C4H4CuN3O3 (Pnma): calculated and measured properties

Volume. Calculations give 10.01 Å³/atom with r²SCAN+rVV10. Measurements give 10.56 Å³/atom (293 K, diffraction).